crystal  space group  system  observed  method  remark  result
Ta2Os3IrZn2  P-4m2  -  -  Meep, on r²SCAN  -  polarization extinction ratio (PER) of the wire grid at 365 nm 48.8 dB; optical transmission through the wire-grid polarizer (WGP) at 365 nm 57 %
In<sub>3</sub>KMg<sub>3</sub>Na<sub>2</sub>Pb<sub>3</sub>Se<sub>12</sub>  P2/m  -  -  r2SCAN meta-GGA  -  ρ 5.74 g/cm3; decomposition energy ΔE<sub>d</sub> (compound minus competing phases) 43 meV atom⁻¹; cohesive energy 3.27 eV atom⁻¹
cubic O<sub>3</sub>SrTi  -  -  volume = 11.91 Å³/atom (diffraction)  r2SCAN meta-GGA  -  volume per atom 11.9 Å^3/atom
CoFeNi<sub>2</sub>  P4/mmm  -  -  r2SCAN meta-GGA  -  ρ 8.83 g/cm3; decomposition energy ΔE<sub>d</sub> (compound minus competing phases) 22 meV atom⁻¹; DOS at the Fermi level 0.59 per eV per atom
CuNaS<sub>3</sub>Si  Cc  -  -  r²SCAN, of the electrons alone, at long wavelengths  -  double refraction 0.079; index of refraction 2.345
AsSiV<sub>6</sub>  Pm-3  -  -  r2SCAN meta-GGA  -  ΔH<sub>f</sub> -0.53 eV atom⁻¹
In<sub>2</sub>KTe<sub>4</sub>Tl  I422  temperature: 600, bands: hse06, carriers: electrons, doping: 19  -  perturbation theory (r²SCAN)  -  electronic contribution to the dielectric constant as entered in AMSET 9.1
K<sub>2</sub>O<sub>9</sub>Ti<sub>4</sub>  C2/m  -  -  r²SCAN+U  -  ρ 3.43 g/cm3; decomposition energy ΔE<sub>d</sub> (compound minus competing phases) 1 meV atom⁻¹
Li2Zn3Ge3P4S4  P-4  -  -  HSE06 hybrid DFT  -  net spin moment 0.00 μB per atom
Li<sub>5</sub>Si<sub>2</sub>Zn  I-42d  -  -  r2SCAN meta-GGA  -  ρ 2.32 g/cm3; decomposition energy ΔE<sub>d</sub> (compound minus competing phases) 26 meV atom⁻¹; cohesive energy 2.61 eV atom⁻¹; DOS at the Fermi level 0.24 per eV per atom
CuPrRaS<sub>3</sub>  Pnma  -  -  HSE06 hybrid DFT  4f levels left out  calculated smallest valence-to-conduction band separation at the same k-point 1.30 eV
Cs4Hg3Zn3Sn2Se12  C2/c  temperature: 300  -  Boltzmann equation in PET-MAD, on a structure that the potential relaxed and DFT didn't  -  Tr(κ<sub>L</sub>)/3 at 300 K (BTE, ML interatomic potential) 0.38 W/mK; largest principal value of the lattice thermal conductivity tensor at 300 K (machine learning interatomic potential, phonon BTE) 0.44 W/mK; lattice contribution to the thermal conductivity at 300 K, minimized over direction (Boltzmann equation, ML interatomic potential) 0.28 W/mK; κ<sub>L</sub> anisotropy (max/min) at 300 K from the phonon BTE with an ML potential 1.60; Tr(κ<sub>L</sub>)/3 of the isotope-pure crystal at 300 K from the phonon Boltzmann equation with an ML interatomic potential 0.38 W/mK; MLIP-BTE average phonon linewidth normalized by frequency at 300 K 5.10 %
AgAuNa<sub>2</sub>S<sub>2</sub>  C2/m  -  -  r²SCANh  -  ΔH<sub>f</sub> -0.76 eV atom⁻¹
Sc3MgN  Pm-3m  -  -  r2SCAN meta-GGA  -  net spin moment 0.00 μB per atom
MgPb<sub>4</sub>S<sub>4</sub>Se  P3m1  -  -  r²SCAN+rVV10  without LO-TO splitting  maximum zone-center phonon frequency (no LO-TO splitting) 391 cm⁻¹
SrLaAlSiO6  F-43m  -  -  HSE06 hybrid DFT  -  ΔH<sub>f</sub> -3.18 eV atom⁻¹
Ba7Ru8O24  Pm-3m  -  -  r2SCAN meta-GGA  -  calculated band gap 0.00 eV
CNNb<sub>2</sub>  R-3m  -  -  r2SCAN meta-GGA  -  ΔH<sub>f</sub> -0.93 eV atom⁻¹
Bi<sub>5</sub>Li<sub>2</sub>PbSbSn  R3m  -  -  r²SCAN+rVV10  -  modulus of rigidity (G) 19 GPa; elastic modulus 48 GPa
SV  P6<sub>3</sub>/mmc  -  -  r2SCAN meta-GGA  -  max. atomic moment 2.22 μ_B; J<sub>s</sub> 0.00 T; energy advantage of parallel spin alignment over the best alternative arrangement -354 meV per magnetic atom
Be5ZnAs2Se3  I-4m2  bands: hse06, direction: fastest, kelvin: 300, field: 100, length: 50  -  ensemble Monte Carlo (on r²SCAN's valleys corrected by HSE06)  with couplings borrowed from higher states  electron drift velocity at 100 kV/cm 0.29 10⁷ cm/s; electron ⟨E⟩ at 100 kV/cm 0.048 eV; electron v<sub>avg</sub> from x = 0 to 50 nm under an applied field of 100 kV/cm 0.29 10⁷ cm/s; longitudinal electron mobility (∥ E, Monte Carlo) 32 cm² V⁻¹ s⁻¹
orthorhombic BeSiN2  Pna21  (210) surface  -  r²SCAN+rVV10  may be polar  E<sub>surf</sub> 3.04 J m-2
HgMo<sub>3</sub>S<sub>6</sub>  P6<sub>3</sub>22  -  -  r²SCAN+rVV10  -  modulus of rigidity (G) 20 GPa; elastic modulus 49 GPa
Hg<sub>2</sub>Pt(0001) surface  P-3m1  -  -  r²SCAN+rVV10  -  vacuum work function 4.38 eV